Simulation summary

CsPrZnTe3 (space group Cmcm) by DFT-HSE06 (remark: 4f levels left out) => computed bandgap energy 2.09 eV [experimental value: band gap 2.12 eV (orthorhombic, approximate)]
ZnIn2GeN4 (space group I-42m) by DFT-HSE06 => computed bandgap energy 1.57 eV
pyrochlore Y2Pt2O7 by DFT-HSE06 => computed bandgap energy 3.18 eV
HgCdO2 (space group C2/m) by DFT-r2SCAN => computed bandgap energy 0.97 eV
Co3GaSn2 (space group P6/mmm) by DFT-r2SCAN => computed bandgap energy 0.00 eV
Sr2Hf7O16 (space group R-3) by DD-RSH-CAM with spin-orbit coupling => computed bandgap energy 7.40 eV
stannite Cu2CdSiTe4 by DFT-r2SCAN => computed bandgap energy 0.74 eV
SrAl2O4 (space group R-3m) by DFT-HSE06 => computed bandgap energy 3.78 eV [experimental value: SrAl2O4 (P21): band gap 6.5 eV]
IrAsSe (space group P213) by DD-r²SCANH with spin-orbit coupling => computed bandgap energy 1.90 eV
CrAu5 (space group Cmmm) by DFT-r2SCAN => computed bandgap energy 0.00 eV
Zr2Ni2GaSb (space group I-42d) by HSE06 with spin-orbit coupling => computed bandgap energy 0.71 eV
LaNiZn (space group P-62m), no spin by DFT-r2SCAN => computed bandgap energy 0.00 eV